Simulation summary

Task: estimate the DFT (PBEsol) result for tetragonal CaIn₂La₄N₂Sr in I4/mmm.
Answer: D(E) averaged from about 0.4 eV below to about 0.4 eV above E_F 0.582 states/eV per atom, Voigt–Reuss–Hill shear modulus 41.37 GPa, Hill Young's modulus E_H 102.1 GPa, maximum phonon frequency at Γ (simulation cell) 361.8 1/cm, ν_VRH 0.234 and polycrystalline longitudinal sound velocity 4.437 km s⁻¹

Q: What does DFT (PBEsol) give for monoclinic AsBiCd₂Sb₂Sn₂ in C2 (on the lattice of Zn2Sn2AsBiSb2) (remark: without LO-TO splitting)?
A: The ω_max(Γ) is 226 1/cm.

Task: estimate the PET-OMAD-S (machine-learned potential) result for TaPd2 in Immm.
Answer: cell volume per atom 15 Å³ per atom
In the lab, TaPd2 (Immm) shows a volume of 15.36 Å³/atom (diffraction).

Task: estimate the r2SCAN meta-GGA result for tetragonal Mg₂N₂Zn in I4/mmm (+2% uniaxial strain along [100], other dimensions held).
Answer: average distance from each atom to its closest neighbor 1.959 angstrom, shortest Zn nearest-neighbour distance 1.835 angstrom and largest Zn–ligand distance in the first coordination shell 1.835 angstrom

Q: What does DFT (PBEsol) give for tetragonal CuHf₅ in P4/mmm?
A: The D(E) averaged from about 0.2 eV below to about 0.2 eV above E_F is 1.092 states/eV per atom, the Voigt–Reuss–Hill shear modulus is 51.78 GPa, the Hill Young's modulus E_H is 135.3 GPa, the C11 is 193.5 GPa, the C12 is 65.17 GPa and the C13 is 93.91 GPa.

Q: What does PBE0 give for trigonal As₂B₂GaN in P3m1 (at 3 GPa)?
A: The calculated VBM–CBM gap is 1.6 eV.

Task: estimate the DFT (PBEsol) result for orthorhombic IrRh₂V in Ama2.
Answer: lowest optical-branch frequency at the BZ center (negative for an imaginary mode) 96.26 1/cm, λ_ep 0.256 and mean free path of electrons at room temperature 10.93 nm

Task: estimate the SevenNet-l3i5+D3(BJ) (machine-learned potential) result for monoclinic BeSTeZn in Pm.
Answer: bulk modulus K 62 GPa